{"formula": "SrInVO4", "sg": "I4mm", "xc": "PBEsol", "average volume per atom [Å³/atom]": 12.9}
{"formula": "orthorhombic Ta3WVC5", "sg": "Imm2, No. 44", "xc": "PET-MAD-S 1.6 (machine-learned potential)", "average volume per atom [Å³/atom]": 10.6}
{"formula": "orthorhombic Sr6SiGeO2", "sg": "Pmma, No. 51", "case": "+2.4% biaxial strain in the (001) plane", "xc": "SevenNet-0 (machine-learned potential)", "average volume per atom [Å³/atom]": 27.0}
{"formula": "orthorhombic In3PAsSb", "sg": "Imm2, No. 44", "case": "+1.5% biaxial strain in the (100) plane", "xc": "PET-MAD-S 1.6 (machine-learned potential)", "average volume per atom [Å³/atom]": 30.1}
{"formula": "rhombohedral In3GaO6", "sg": "R3, No. 146", "xc": "PBEsol", "average volume per atom [Å³/atom]": 11.9}
{"formula": "Co3Cu5", "sg": "P2/m", "xc": "SevenNet-0 (machine-learned potential)", "average volume per atom [Å³/atom]": 11.5}
{"formula": "monoclinic Cd2SeTe", "sg": "Cm, No. 8", "case": "-2% biaxial strain in the (001) plane", "xc": "PBEsol", "average volume per atom [Å³/atom]": 30.4}
{"formula": "AgNaO", "sg": "P4/mmm", "case": "at 2.5 GPa", "xc": "PBEsol", "average volume per atom [Å³/atom]": 14.7, "experiment": "AgNaO (I-4m2) at ambient pressure: volume 17.37 Å³/atom (diffraction)"}